DFT results

* orthorhombic NdTe3 (Cmcm): r2SCAN+D3(BJ) theoretical band gap 0.0 eV
* monoclinic W3Mo2Ru3 (Pm), at 20 GPa: HSE06 density of states within about 0.2 eV of the Fermi energy 0.612 states/eV per atom
* MgZn6Te7 (R3m): B1WC theoretical smallest valence-to-conduction band gap at the same k-point 2.119 eV
* tetragonal CSe2 (P42/mnm), 2 GPa, relaxed from the P41212 structure: LDA mean atomic volume 24 Å3/atom
* triclinic FeGe2F6 (P-1), -3% (001) biaxial strain: HSE06 theoretical band gap 3.4 eV
* Se2I (C2/m): HSEsol theoretical band gap 0.8 eV
* monoclinic InAl5As5Sb (Cm): AM05 orientationally averaged effective hole mass (harmonic average) 0.204 m_0
* monoclinic C18H8N4Te2 (C2/m): LDA density of states within about 0.4 eV of the Fermi energy 0.168 states/eV per atom
* trigonal Ti3VS3Se5 (P3m1), -1.5% uniaxial deformation along [1-100]: rev-vdW-DF2 density of states within about 0.4 eV of the Fermi energy 0.491 states/eV per atom, electron spin polarization in an energy window around E_F -10.40 %, max. atomic spin moment m_s 0.720 μ_B, strain energy per atom 1.677 meV atom⁻¹, σ_uniaxial (tensile > 0) -1.715 GPa
* rhombohedral V2Ta3Mo2C7 (R3m): PBEsol theoretical band gap 0.0 eV
* triclinic CoRh3Bi4P4 (P1), -2% (100) biaxial strain: r2SCAN mean atomic volume 19 Å3/atom
* rhombohedral Te (R-3), at 1 GPa: PBEsol mean atomic volume 32 Å3/atom; vs measured: Te (P3221) at ambient pressure: volume 33.77 Å³/atom (diffraction)